Calculated properties

At the DFT (PBEsol) level, CeRu2Si2 [I4/mmm] (-3% strain along [100], no Poisson relaxation) shows a density of states within about 0.2 eV of the Fermi level of 1.099 states/eV per atom, a largest spin moment on one atom of 0.001 μB, an energy relative to the unstrained cell of 12.20 meV/atom and a uniaxial stress, positive in tension of -7.684 GPa.
According to DFT (PBE), fcc Ta has a density of states within about 0.2 eV of the Fermi level of 1.222 states/eV per atom and a mean Fermi velocity of 5.540 10⁵ m/s.
At the DFT (PBEsol) level, Ti2W3Cu [C2] (at 12 GPa) shows a density of states within about 0.2 eV of the Fermi level of 1.001 states/eV per atom.
At the PBE+SOC level, ordered Nb0.5Ta0.5Si [Pmmm] (cell parameters taken from VTaSi2) shows a density of states within about 0.2 eV of the Fermi level of 0.442 states/eV per atom and a mean Fermi velocity of 7.321 10⁵ m/s.
According to DFT (PBEsol), InAuB2C2 [P-3m1] (cell parameters taken from LiAuB2C2) has a density of states within about 0.2 eV of the Fermi level of 0.206 states/eV per atom.
At the DFT (PBE) level, ordered Hf0.5Ti0.5Ge [Pmma] shows a density of states within about 0.2 eV of the Fermi level of 0.481 states/eV per atom.
According to DFT (PBE), ordered In0.5Al0.5P0.5Sb0.5 [R3m] (+2% biaxial strain in (0001), no Poisson relaxation) has a density of states within about 0.2 eV of the Fermi level of 0.078 states/eV per atom, an energy relative to the unstrained cell of 7.994 meV/atom and a mean in-plane stress, positive in tension of 2.171 GPa.
At the DFT (PBE) level, SrCr2As2 [I4/mmm] (uniaxial [001] strain of +1.2%) shows a density of states within about 0.2 eV of the Fermi level of 0.673 states/eV per atom, a largest spin moment on one atom of 2.468 μB, an energy relative to the unstrained cell of 0.426 meV/atom and a uniaxial stress, positive in tension of 0.626 GPa. In the lab, unstrained SrCr2As2 (I4/mmm) shows an ordered moment of 1.9 μB (polycrystal, for Cr, 12 K, neutron powder diffraction).